First-principles data

With PBEsol+U, we obtain for monoclinic HfO<sub>8</sub>TiZr<sub>2</sub> (space group P2) (+0.75% shear strain between [010] and [001]) an average electron effective mass of 0.81 m_0. With r²SCAN, we obtain for monoclinic Ge<sub>8</sub>SSe<sub>4</sub>Te<sub>3</sub> (space group Pm) (+1.5% uniaxial strain along [010]) an average electron effective mass of 0.27 m_0. With GGA-PBE, we obtain for hexagonal Al<sub>5</sub>Cr (space group P6<sub>3</sub>22) a V/N of 14.7 A^3/atom. Calculations on cubic AlFe<sub>2</sub>V (space group Fm-3m) with r²SCAN yield a V/N of 11.3 A^3/atom. With GGA-PBEsol, we obtain for tetragonal Co<sub>2</sub>Fe<sub>5</sub>NiPt<sub>2</sub> (space group P4/mmm) (-2% uniaxial strain along [110]) a V/N of 11.9 A^3/atom. Calculations on trigonal CoNi<sub>2</sub>Pt<sub>2</sub>Si<sub>4</sub> (space group P3m1) (-0.5% uniaxial strain along [0001]) with GGA-PBE yield a lattice parameter a of 3.945 Å, a length of lattice vector c of 9.575 Å, a D<sub>calc</sub> of 8.737 g/cm³, a mean nearest-neighbor separation of 2.309 Å, a shortest center-to-vertex distance in the Si coordination polyhedron of 2.200 Å and a longest Si–neighbour distance in the first coordination sphere of 2.665 Å. With BLYP, we obtain for tetragonal P<sub>2</sub>Th (space group P4/nmm) a V/N of 23.4 A^3/atom. Calculations on monoclinic AlGa<sub>2</sub>InO<sub>6</sub> (space group Cm) (at 3 GPa) with r²SCAN yield an average electron effective mass of 0.27 m_0. Calculations on monoclinic HfO<sub>4</sub>Ti (space group Pc) (+0.5% uniaxial strain along [100]) with GGA-PBE yield a computed E<sub>g</sub> of 2.83 eV. Experimentally, HfO4Ti (orthorhombic, Pbcn) has an optical gap of 3.42 eV (film, annealed, indirect allowed transition, XPS Hf:Ti 0.38:0.62, optical absorption). With SevenNet-l3i5 (machine-learned potential), we obtain for fcc Cu a V/N of 11.8 A^3/atom. In the lab, Cu (Fm-3m) shows a volume of 11.81 Å³/atom (diffraction). With GGA-PBE, we obtain for CrAs (space group P63/mmc) a net magnetization of 1.24 Bohr magnetons per atom. Measurements on CrAs (zincblende, F-43m) find a saturation moment per atom of 1.5 μB (film, 300 K, epitaxial on GaAs(001), field in plane, SQUID magnetometry). With r²SCAN, we obtain for Cu3TeS3Cl (space group R3m) (+1% biaxial strain in the (11-20) plane) (remark: doubtful) a mean electronic dielectric constant ε<sub>∞</sub> of 8.791 and a zero-frequency electronic refractive index (directional average) of 2.965. Calculations on Al4Ga4P5As3 (space group Cm) with PET-OMat-S (machine-learned potential) yield a lowest optical phonon frequency at Γ (imaginary shown as negative) of 62.66 cm⁻¹. Calculations on alpha-Bi (at 6 GPa) with PW91 yield a V/N of 32.5 A^3/atom. Experimentally, Bi (R-3m) at ambient pressure has a volume of 34.99 Å³/atom (4 K, diffraction). Calculations on orthorhombic GeLi (space group Immm) with SCAN yield a density of states within about 0.2 eV of the Fermi energy of 0.162 states/eV per atom and a mean carrier speed at the Fermi energy of 6.702 10⁵ m/s. Calculations on tetragonal Ba<sub>2</sub>HgMnS<sub>4</sub> (space group P4/mmm) (+4.5% shear strain between [100] and [001]) with GGA-PBE yield a net magnetization of 0.53 Bohr magnetons per atom. Calculations on tetragonal Al<sub>2</sub>AsN (space group P4/mmm) (-4.5% uniaxial strain along [100]) with PBE+D3(BJ) yield a V/N of 13.2 A^3/atom. Calculations on α-quartz O<sub>2</sub>Si (+1% biaxial strain in the (0001) plane) with GW (G0W0 from PBE) yield a computed E<sub>g</sub> of 8.80 eV. Experiment gives unstrained O2Si (quartz, P3121) a band gap of 9.0 eV (approximate). Calculations on TaVO5 (space group C2/m) with GGA-PBE yield a hole eff. mass (directional harmonic avg.) of 1.117 m_0. With GGA-PBEsol, we obtain for TiBiFe2O6 (space group R3) a formation energy of -1.69 eV per atom. With vdW-DF-C09, we obtain for monoclinic CdO<sub>4</sub>SnZn<sub>2</sub> (space group Pm) (remark: doubtful) a hole eff. mass (directional harmonic avg.) of 2.734 m_0. With PBE+D3(BJ), we obtain for monoclinic B<sub>2</sub>NP (space group Cm) a lattice parameter a of 5.735 Å, a b-axis length of 2.747 Å, a length of lattice vector c of 4.954 Å, a D<sub>calc</sub> of 2.892 g/cm³, a mean nearest-neighbor separation of 1.611 Å and a conventional unit-cell parameter β of 101.5 degrees. With BLYP, we obtain for rhombohedral CdPb<sub>6</sub>Se<sub>7</sub> (space group R-3m) (remark: doubtful) an average electron effective mass of 0.14 m_0. With GGA-PBEsol, we obtain for trigonal MgTe<sub>2</sub>Zn (space group P3m1) (-1.6% biaxial strain in the (0001) plane) a lowest optical phonon frequency at Γ (imaginary shown as negative) of 37.90 cm⁻¹ and a mean electronic dielectric constant ε<sub>∞</sub> of 7.215. Calculations on trigonal Al<sub>3</sub>Ga<sub>2</sub>InN<sub>6</sub> (space group P3m1) (-2.4% biaxial strain in the (10-10) plane, other dimensions held) with GGA-PBE yield a mean nearest-neighbor separation of 1.904 Å, a shortest center-to-vertex distance in the Ga coordination polyhedron of 1.940 Å and a longest Ga–neighbour distance in the first coordination sphere of 1.949 Å. With GGA-PBEsol, we obtain for MnFeCo (space group I4mm) (-2% uniaxial strain along [110]) (remark: doubtful) an average lateral strain of 0.770 %. With PET-OMat-S (machine-learned potential), we obtain for monoclinic BiFeO<sub>3</sub> (space group C2/m) (remark: not the ground state) a V/N of 12.7 A^3/atom. In the lab, BiFeO3 (R3c) shows a volume of 12.36 Å³/atom (296 K, diffraction). Calculations on cubic BiSb (space group Pm-3m) with r²SCAN yield a V/N of 29.3 A^3/atom. Calculations on CsCl-type AlNi (+2% uniaxial strain along [111], other dimensions held) with GGA-PBE yield a lowest optical phonon frequency at Γ (imaginary shown as negative) of 261.4 cm⁻¹. With r²SCAN, we obtain for Sn2Zn3SSe4 (space group Cm) a density of states within about 0.2 eV of the Fermi energy of 0.072 states/eV per atom. With GGA-PBEsol, we obtain for orthorhombic O<sub>3</sub>RuSr a density of states within about 0.4 eV of the Fermi energy of 0.496 states/eV per atom, a spin polarization ratio near the Fermi energy of -26.58 % and a highest spin moment of any atom of 1.024 Bohr magnetons. In experiments on O3RuSr (Pnma), the ordered moment is 1.4 μB (perovskite, for Ru, neutron diffraction). Calculations on tetragonal Bi<sub>2</sub>O<sub>2</sub>Se (space group I4/mmm) (-4.5% uniaxial strain along [001], other dimensions held) with PBE+D3(BJ) (remark: without LO-TO splitting) yield a top zone-centre optical mode of 459 cm⁻¹.